Compound  Space group  observed  Theory  Remark  Calculated bandgap energy [eV]
Ba1 Mg2 O3  Immm  -  DD-r²SCANH with spin-orbit coupling  -  6.05
Cr1 Li2 Mn1 O4  C2/c  -  hybrid DFT (HSE06)  -  3.29
Ge1 Hg1 O8 P2  C2/m  -  hybrid DFT (HSE06)  -  4.53
Cu1 K1 Se3 Zr1  Cmcm  band gap = 0.9 eV (powder, diffuse reflectance)  DD-RSH-CAM with spin-orbit coupling  -  1.19
lithium perchlorate  Cmcm  -  hybrid DFT (HSE06)  -  8.32
SiSeS  P21/c  -  hybrid DFT (HSE06)  -  3.74
Al1 Cs1 O4 Ti1  Imm2  -  DFT (r2SCAN)  -  4.51
Cd1 Se3 Zn2  Imm2  -  r²SCAN+rVV10  -  1.46
Ba1 O3 Zn2  Cmc21  -  HSEsol  -  3.55
B1 Ba1 F5  Pmn21  -  hybrid DFT (HSE06)  -  10.00
CuAu-ordered In0.5Al0.5As  P-4m2  -  hybrid DFT (HSE06)  -  1.46
sodium perruthenate  I41/a  -  DFT (r2SCAN)  -  0.08
Zn3BeO4  I-42m  -  hybrid DFT (HSE06)  -  3.38
Fe1 W4 Zr9  P63/mmc  -  DFT (r2SCAN)  -  0.00
O6 Pb2 Sb1 Tm1  C2/c  -  r²SCANh  4f levels left out  3.98
apatite-type Sr5(PO4)3F  -  -  hybrid DFT (HSE06)  -  7.13
Ba1 Gd1 Sb1  I4/mmm  -  DFT (r2SCAN)  -  0.00
scandium sulfate  R-3c  -  hybrid DFT (HSE06)  -  6.55
Ag1 In2 Sb1 Te2  I-4m2  -  hybrid DFT (HSE06)  -  0.47
B2 Rb2 Se7  C2/c  -  hybrid DFT (HSE06)  -  2.81
TiMoN2  P63/mmc  -  hybrid DFT (HSE06)  -  0.00
gallium(II) sulfide  R-3m  GaS (3-layer polytype, R-3m): band gap = 2.55 eV (film, room-temperature photoluminescence)  DD-r²SCANH with spin-orbit coupling  -  2.85
Cd2 In1 Na1 S4  Cm  -  hybrid DFT (HSE06)  -  2.23
As1 Cu1 Ge1 Se1  Pca21  -  hybrid DFT (HSE06)  -  0.74